{"formula": "GeH3BCl5AsSi", "sg": "P21/m", "case": "at 1 GPa", "xc": "r2SCAN+D3(BJ)", "cell parameter a [Å]": 8.044, "b [Å]": 6.603, "c-axis length [Å]": 10.10, "crystal density [g/cm3]": 2.294, "mean NN distance [Å]": 1.779, "As-site bond distance averaged over the first neighbor shell [Å]": 1.917}
{"formula": "Nb5Te2", "sg": "I4/mmm", "xc": "r2SCAN+D3(BJ)", "cell parameter a [Å]": 3.440, "c-axis length [Å]": 24.61, "crystal density [g/cm3]": 8.207, "mean NN distance [Å]": 2.866, "distance from tellurium to the closest atom in its first coordination shell [Å]": 2.850, "distance from Te to its farthest first-shell neighbor [Å]": 3.440}
{"formula": "Au2I4KTl", "sg": "I222, #23", "case": "(010) in-plane biaxial strain of -2.4%", "xc": "hybrid DFT (HSE06)", "cell parameter a [Å]": 8.352, "b [Å]": 8.830, "c-axis length [Å]": 8.842, "crystal density [g/cm3]": 5.832, "mean NN distance [Å]": 2.828, "distance from thallium to the closest atom in its first coordination shell [Å]": 3.523}
{"formula": "CaPS3", "sg": "R-3", "xc": "HSE06+D3", "cell parameter a [Å]": 6.504, "c-axis length [Å]": 19.90, "crystal density [g/cm3]": 2.286, "mean NN distance [Å]": 2.184, "distance from calcium to the closest atom in its first coordination shell [Å]": 2.836, "distance from Ca to its farthest first-shell neighbor [Å]": 2.897}
{"formula": "cupric hexafluorosilicate (CuSiF6)", "sg": "R-3, #148", "xc": "DFT (r2SCAN)", "cell parameter a [Å]": 4.814, "c-axis length [Å]": 12.90, "crystal density [g/cm3]": 3.957, "mean NN distance [Å]": 1.736}
{"formula": "Co6NiTa2V2", "sg": "P3m1, #156", "xc": "DFT (r2SCAN)", "cell parameter a [Å]": 3.977, "c-axis length [Å]": 9.839, "crystal density [g/cm3]": 10.79, "mean NN distance [Å]": 2.366, "distance from cobalt to the closest atom in its first coordination shell [Å]": 2.295, "distance from Co to its farthest first-shell neighbor [Å]": 2.747}
{"formula": "BPdPt", "sg": "Pmn2_1, #31", "xc": "DFT (r2SCAN)", "cell parameter a [Å]": 3.220, "b [Å]": 4.452, "c-axis length [Å]": 5.419, "crystal density [g/cm3]": 13.35, "mean NN distance [Å]": 2.121}
{"formula": "Co2Fe3MnNi2", "sg": "Amm2, #38", "case": "external pressure of 10 GPa", "xc": "DFT (PBEsol)", "cell parameter a [Å]": 2.425, "b [Å]": 9.698, "c-axis length [Å]": 6.910, "crystal density [g/cm3]": 9.355, "mean NN distance [Å]": 2.393, "distance from iron to the closest atom in its first coordination shell [Å]": 2.415}
{"formula": "LiO3Ru", "sg": "P2_1/m, #11", "xc": "DFT (r2SCAN)", "cell parameter a [Å]": 5.400, "b [Å]": 3.014, "c-axis length [Å]": 7.121, "crystal density [g/cm3]": 4.501, "mean NN distance [Å]": 1.880, "β (conventional cell) [°]": 96.74}
{"formula": "Ti4Co2AgIn4", "sg": "P2/m", "case": "+1.2% biaxial strain in the (001) plane", "xc": "DFT (r2SCAN)", "cell parameter a [Å]": 7.324, "b [Å]": 3.118, "c-axis length [Å]": 8.602, "crystal density [g/cm3]": 7.423, "mean NN distance [Å]": 2.581, "distance from titanium to the closest atom in its first coordination shell [Å]": 2.396}
{"formula": "Ag8AuIn3", "sg": "R3m, #160", "xc": "DFT (r2SCAN)", "remark": "doubtful: the k-mesh, or the interpolation on it, may be too coarse", "cell parameter a [Å]": 5.488, "c-axis length [Å]": 27.26}
{"formula": "PdSi4Ti2Zr", "sg": "Pm, #6", "case": "(010) in-plane biaxial strain of +1.6%", "xc": "DFT (r2SCAN)", "cell parameter a [Å]": 5.253, "b [Å]": 3.649, "c-axis length [Å]": 6.639, "crystal density [g/cm3]": 5.311, "mean NN distance [Å]": 2.537, "distance from titanium to the closest atom in its first coordination shell [Å]": 2.571}
{"formula": "CsUCuSe3", "sg": "Cmcm", "xc": "DFT (PBEsol)", "cell parameter a [Å]": 4.037, "b [Å]": 15.81, "c-axis length [Å]": 10.50, "crystal density [g/cm3]": 6.656, "mean NN distance [Å]": 2.672, "distance from uranium to the closest atom in its first coordination shell [Å]": 2.781, "lab value": "a = 4.144, b = 15.786, c = 10.719 Å (153 K, diffraction, on the paper's own axes)"}
{"formula": "ZrO2", "sg": "Pca21", "case": "-3% biaxial strain in the (010) plane", "xc": "hybrid DFT (HSE06)", "cell parameter a [Å]": 5.111, "b [Å]": 5.167, "c-axis length [Å]": 4.934, "crystal density [g/cm3]": 6.282, "mean NN distance [Å]": 2.066, "distance from oxygen to the closest atom in its first coordination shell [Å]": 2.043, "lab value": "ZrO2 (Pca21): a = 5.26, b = 5.068, c = 5.077 Å (diffraction, on the paper's own axes); unstrained ZrO2 (baddeleyite, P21/c): density 5.85 g/cm³"}
{"formula": "C20H20F6O4PS12", "sg": "P-1, #2", "case": "+0.75% [010] uniaxial strain", "xc": "r2SCAN+D3(BJ)", "cell parameter a [Å]": 5.698, "b [Å]": 8.957, "c-axis length [Å]": 15.84, "crystal density [g/cm3]": 1.918, "mean NN distance [Å]": 1.326, "distance from hydrogen to the closest atom in its first coordination shell [Å]": 1.085, "lab value": "C20H20F6O4PS12 (P-1): a = 5.781, b = 9.22, c = 15.784 Å (single crystal, 293 K, single-crystal X-ray diffraction, on the paper's own axes)"}
{"formula": "Ca2LaInS4", "sg": "P2/m", "case": "+2.4% biaxial strain in the (001) plane", "xc": "DFT (r2SCAN)", "cell parameter a [Å]": 7.303, "b [Å]": 4.259, "c-axis length [Å]": 7.120, "crystal density [g/cm3]": 3.665, "mean NN distance [Å]": 2.889, "distance from indium to the closest atom in its first coordination shell [Å]": 3.048}
{"formula": "PbRu2S6", "sg": "P-31m, #162", "case": "external pressure of 4 GPa", "xc": "DFT (r2SCAN)", "cell parameter a [Å]": 6.500, "c-axis length [Å]": 4.456, "crystal density [g/cm3]": 6.127, "mean NN distance [Å]": 2.392, "distance from ruthenium to the closest atom in its first coordination shell [Å]": 2.351, "distance from Ru to its farthest first-shell neighbor [Å]": 2.351}
{"formula": "NiAs-type niobium(II) sulfide", "case": "+3% [1-100] uniaxial strain", "xc": "DFT (r2SCAN)", "cell parameter a [Å]": 3.361, "c-axis length [Å]": 6.590, "crystal density [g/cm3]": 6.576, "mean NN distance [Å]": 2.528, "distance from sulfur to the closest atom in its first coordination shell [Å]": 2.528, "distance from S to its farthest first-shell neighbor [Å]": 2.536, "lab value": "unstrained NbS (NiAs type, P63/mmc): a = 3.32, c = 6.46 Å"}
{"formula": "HfIrSn", "sg": "P-62m, #189", "xc": "DFT (r2SCAN)", "cell parameter a [Å]": 7.293, "c-axis length [Å]": 3.699, "crystal density [g/cm3]": 14.31, "mean NN distance [Å]": 2.753, "d_min(Ir–any atom) [Å]": 2.688}
{"formula": "Ca2O6SbTa", "sg": "R-3, #148", "case": "external pressure of 6 GPa", "xc": "DFT (r2SCAN)", "cell parameter a [Å]": 5.767, "c-axis length [Å]": 13.62, "crystal density [g/cm3]": 6.084, "mean NN distance [Å]": 2.068, "average Ca-site bond length (9 nearest neighbors) [Å]": 2.681}
{"formula": "CoGa5U", "sg": "P4/mmm, #123", "case": "(001) in-plane biaxial strain of +0.5%", "xc": "DFT (r2SCAN)", "cell parameter a [Å]": 4.223, "c-axis length [Å]": 6.605, "crystal density [g/cm3]": 9.101, "mean NN distance [Å]": 2.598, "distance from cobalt to the closest atom in its first coordination shell [Å]": 2.465, "distance from Co to its farthest first-shell neighbor [Å]": 2.465, "lab value": "unstrained CoGa5U (P4/mmm): a = 4.236, c = 6.728 Å; unstrained CoGa5U (HoGa5Co type, P4/mmm): density 8.88 g/cm³ (single crystal, X-ray density, X-ray diffraction)"}
{"formula": "F6MoNi", "sg": "R-3, #148", "case": "-1.2% [0001] uniaxial strain", "xc": "hybrid DFT (HSE06)", "cell parameter a [Å]": 5.246, "c-axis length [Å]": 13.73, "crystal density [g/cm3]": 4.090, "mean NN distance [Å]": 1.957, "distance from molybdenum to the closest atom in its first coordination shell [Å]": 1.950, "distance from Mo to its farthest first-shell neighbor [Å]": 1.950}
{"formula": "GaIn2La3", "sg": "P-3m1, #164", "case": "(11-20) in-plane biaxial strain of +1.6%", "xc": "DFT (r2SCAN)", "cell parameter a [Å]": 5.557, "c-axis length [Å]": 6.878, "crystal density [g/cm3]": 6.550, "mean NN distance [Å]": 3.337, "distance from indium to the closest atom in its first coordination shell [Å]": 3.348, "distance from In to its farthest first-shell neighbor [Å]": 3.997}
{"formula": "BeMn3Te4", "sg": "P-4m2", "xc": "DFT (r2SCAN)", "cell parameter a [Å]": 4.313, "c-axis length [Å]": 12.57, "crystal density [g/cm3]": 4.857, "mean NN distance [Å]": 2.644, "distance from manganese to the closest atom in its first coordination shell [Å]": 2.710, "distance from Mn to its farthest first-shell neighbor [Å]": 2.730}